Calculated properties

Task: estimate the r²SCAN+rVV10 result for BaLa2Ga3Al2 (R-3m).
Answer: volume per atom 28.0 Å³/atom

When MgCrO4 (Cmcm) is measured, the volume is 11.78 Å³/atom (diffraction).
Q: What does r2SCAN meta-GGA give for MgCrO4 (P63mc)?
A: The volume per atom is 12.1 Å³/atom.

Task: estimate the DFT (PBEsol) result for orthorhombic Th3As2Se (#71).
Answer: net magnetization 0.00 μ_B/atom

Q: What does r2SCAN meta-GGA give for a tetragonal Zr2Ag2Al(111) slab (#127) (remark: perhaps lowered by a distortion)?
A: The surface formation energy is 1.48 J m⁻².